Simulation summary

DFT (PBEsol) run on Ge3As4 in No. 220 finished: mean atomic volume = 22.1 Å³ per atom
SCAN run on alpha-Sn finished: mean atomic volume = 35.0 Å³ per atom [experiment: volume = 34.19 Å³/atom (diffraction)]
GFN1-xTB (tight binding) run on SC16 GaAs in No. 205 finished: mean atomic volume = 22.1 Å³ per atom [experiment: GaAs (F-43m): volume = 22.59 Å³/atom (diffraction)]
DFT (PBE) run on monoclinic HfO2, biaxial ε_∥ = +1.5%, (001) plane finished: mean atomic volume = 11.9 Å³ per atom [experiment: unstrained HfO2 (P21/c): volume = 11.53 Å³/atom (diffraction)]
r2SCAN meta-GGA run on ZnTiO3 in No. 221, under 8 GPa finished: mean atomic volume = 10.6 Å³ per atom
DFT (PBE) run on Ta2O4Se in No. 12, under 6 GPa finished: mean atomic volume = 20.1 Å³ per atom
MACE-MPA-0+D3(BJ) (machine-learned potential) run on RbInZr2O6 in No. 121 finished: mean atomic volume = 13.8 Å³ per atom
SevenNet-l3i5 (machine-learned potential) run on Zn4SnSiO8 in No. 216 finished: mean atomic volume = 11.1 Å³ per atom
PET-OMAD-S (machine-learned potential) run on Mg2CdZn2O5 in No. 160, biaxial ε_∥ = +0.75%, (10-10) plane finished: mean atomic volume = 12.7 Å³ per atom
EAM (force field) run on TiTa in No. 65 finished: mean atomic volume = 17.9 Å³ per atom
MACE-MPA-0 (machine-learned potential) run on CoRuNi2Si4 in No. 6 finished: mean atomic volume = 12.5 Å³ per atom
DFT (PBEsol) run on InGaPAs in No. 160, biaxial ε_∥ = -1%, (0001) plane finished: mean atomic volume = 23.7 Å³ per atom
DFT (PBE) run on InAlAsSb in No. 25 finished: mean atomic volume = 29.9 Å³ per atom
DFT (PBE) run on CoPdGa in No. 62 finished: mean atomic volume = 13.5 Å³ per atom
SevenNet-l3i5 (machine-learned potential) run on Ba3Ti2SnO9 in Cmm2, +1.2% uniaxial strain along [010] finished: mean atomic volume = 13.9 Å³ per atom
DFT (PBEsol) run on Ba3In2O6 in No. 139 finished: mean atomic volume = 17.1 Å³ per atom [experiment: volume = 17.33 Å³/atom (diffraction)]
DFT (PBEsol) run on L12 Cu3Au in No. 221 finished: mean atomic volume = 12.8 Å³ per atom [experiment: volume = 13.08 Å³/atom (diffraction)]
DFT (PBE) run on ordered Zr0.2Hf0.8N in No. 166 finished: mean atomic volume = 11.8 Å³ per atom
AM05 run on SnHfO2S in No. 123 finished: mean atomic volume = 16.9 Å³ per atom
r2SCAN meta-GGA run on NaMnVF6 in No. 102, biaxial ε_∥ = +0.5%, (001) plane finished: mean atomic volume = 12.7 Å³ per atom
DFT (PBEsol) run on Fe2PtNi9 in P4/mmm finished: mean atomic volume = 11.0 Å³ per atom
PET-OMat-S (machine-learned potential) run on Ti5Co11 in No. 99 finished: mean atomic volume = 11.9 Å³ per atom
MACE-MPA-0+D3(BJ) (machine-learned potential) run on MoWS2Te2 in P-6m2, +0.75% biaxial strain in the (0001) plane finished: mean atomic volume = 21.1 Å³ per atom
MACE-MPA-0 (machine-learned potential) run on LiAg7 in No. 225 finished: mean atomic volume = 17.7 Å³ per atom